Computed values

DFT (r2SCAN) run on MoMnAs2 [#11] finished: cell volume per atom = 16.6 A^3/atom
r2SCANh run on CrSn7O16 [#5] finished: cell volume per atom = 11.4 A^3/atom
DFT (PBEsol) run on Ni12Pt2Si7 [#174] finished: cell volume per atom = 11.2 A^3/atom
B3LYP run on ordered Sn0.0625Si0.9375S2 [#82] finished: cell volume per atom = 24.4 A^3/atom
DFT (r2SCAN) run on Pt7InGe2 [#139] finished: cell volume per atom = 16.4 A^3/atom
r2SCAN+rVV10 run on NiGa2Se4 [#164] finished: cell volume per atom = 22.5 A^3/atom
HSEsol run on Ag8In8Te7Se8Cl [#5] finished: cell volume per atom = 29.9 A^3/atom
DFT (r2SCAN) run on ordered Sr0.75Ca0.25Ag [#6] finished: cell volume per atom = 30.4 A^3/atom
DFT (r2SCAN) run on Sc4Bi3Se [#166] finished: cell volume per atom = 25.3 A^3/atom
DFT (r2SCAN) run on Ba7Au4P [#8] finished: cell volume per atom = 40.2 A^3/atom
DFT (r2SCAN) run on tetragonal Y2Ge2O7 finished: cell volume per atom = 13.1 A^3/atom [expt.: volume = 13.01 Å³/atom (295 K, diffraction)]
r2SCANh run on Ag8MgZn15Ga8S32 [I-4] finished: cell volume per atom = 20.6 A^3/atom
r2SCAN+rVV10 run on La2CdBi4 [P-4m2] finished: cell volume per atom = 32.1 A^3/atom
r2SCAN+U run on LiNi3O4 [#221] finished: cell volume per atom = 8.6 A^3/atom
DFT (r2SCAN) run on In3Se4 [#166] finished: cell volume per atom = 26.1 A^3/atom
r2SCAN+U run on Ba16Mn7VO32 [#12] finished: cell volume per atom = 14.8 A^3/atom